| Crystal | Symmetry | Case | Method | Remark | Result | experiment |
|---|---|---|---|---|---|---|
| MoWSTe3 | P3m1, no. 156 | chlorine dopant on a sulfur site, ε_biaxial = +2.4%, strain plane (0001) in the ordered-cell basis, doping level 1/4 | HSE06 | doubtful | total spin magnetic moment of the cell 1 μ_B | - |
| FeSi-type cobalt monosilicide (001) | - | 6.6 Å thin film | PBE | doubtful: it includes the strain energy of another functional's geometry | surface energy σ 1.86 J m⁻² | - |
| GeSi3 | P3m1, no. 156 | neutral silicon vacancy defect (site 6 of 12), supercell size: 48 atoms | HSE06 | doubtful: the moment doesn't fit the electron count, so bands are partly filled on this k-mesh | theoretical HOMO-LUMO gap 0.000 eV; total spin magnetic moment of the cell 0.507 μ_B; highest spin magnetic moment among all atomic sites 0.107 μ_B | - |
| Se2S7 | P1, no. 1 | arsenic dopant on a selenium site (site 2 of 2), dopant: As, 12.5% | HSE06@PBE | - | theoretical HOMO-LUMO gap 1.159 eV; total spin magnetic moment of the cell 1 μ_B; highest spin magnetic moment among all atomic sites 0.235 μ_B | - |
| Zr2SrBaO6 | I-42m, no. 121 | tantalum dopant on a zirconium site, substituted fraction x = 1/8 | r2SCAN | doubtful | total spin magnetic moment of the cell 0.259 μ_B; highest spin magnetic moment among all atomic sites 0.037 μ_B | - |
| hexagonal tungsten disilicide | - | - | PBE | - | average volume per atom 13.6 A^3/atom | WSi2 (I4/mmm): volume = 13.48 Å³/atom (diffraction) |
| Ta2Mo2CN3 | P3m1 | Bi substituting for Mo (site 1 of 2), 12.5% Bi | PBEsol | - | lattice parameter along the a axis 2.950 Å; lattice parameter c 11.48 Å; average distance from the dopant site to its 6 nearest neighbors 2.401 Å; per-atom volume change ΔV/V_0 3.869 % | - |
| B4AlSb2As3 | Imm2, no. 44 | - | PBE | - | average distance d_avg from As to the 3 nearest atoms 2.175 Å | - |
| MoHfAs2 | Imm2, no. 44 | - | r2SCAN | doubtful: it includes the strain energy of another functional's geometry | heat of formation -0.69 eV/atom | - |
| Sb2SSeTe | R3m | - | PBE+D3(BJ) | - | lattice parameter along the a axis 4.065 Å; lattice parameter c 28.25 Å; crystallographic density D_x 5.942 g/cm^3; mean nearest-neighbour distance 2.827 Å; average layer spacing d_avg 9.415 Å | - |
| Ta | - | (111) film, about 10 Å thick, with Fe for the outermost Ta | PBE | - | mean nearest-neighbour distance 2.640 Å; vertical height h between the lowest and highest atoms 8.473 Å; nearest-neighbor distance between a substituted site and the rest of the film 2.347 Å | - |
| GaInAl2N4 | Cm, no. 8 | - | PBEsol | - | electron band mass 0.19 m_e | - |
| AlGaInAs3 | - | (11-20) film, thickness ≈ 8 Å, indices referred to the ordered cell, N substituted for the outermost As | LDA | - | mean nearest-neighbour distance 2.278 Å; vertical height h between the lowest and highest atoms 6.401 Å; nearest-neighbor distance between a substituted site and the rest of the film 1.806 Å | - |
| α-PbO2-type germanium dioxide (100) | - | 8.8 Å thin film | rigid-ion Morse (force field) | - | surface energy σ 2.82 J m⁻² | - |
| TiVO4 | P21 | - | WC | - | average volume per atom 11.0 A^3/atom | - |
| BaSi2 | P4332 | - | PBE | - | lattice parameter along the a axis 6.748 Å; crystallographic density D_x 4.182 g/cm^3; mean nearest-neighbour distance 2.769 Å; average distance d_avg from Ba to the 8 nearest atoms 3.403 Å | a = 6.715 Å (SrSi2 type); BaSi2 (orthorhombic BaSi2 type, Pnma): density = 3.54 g/cm³ |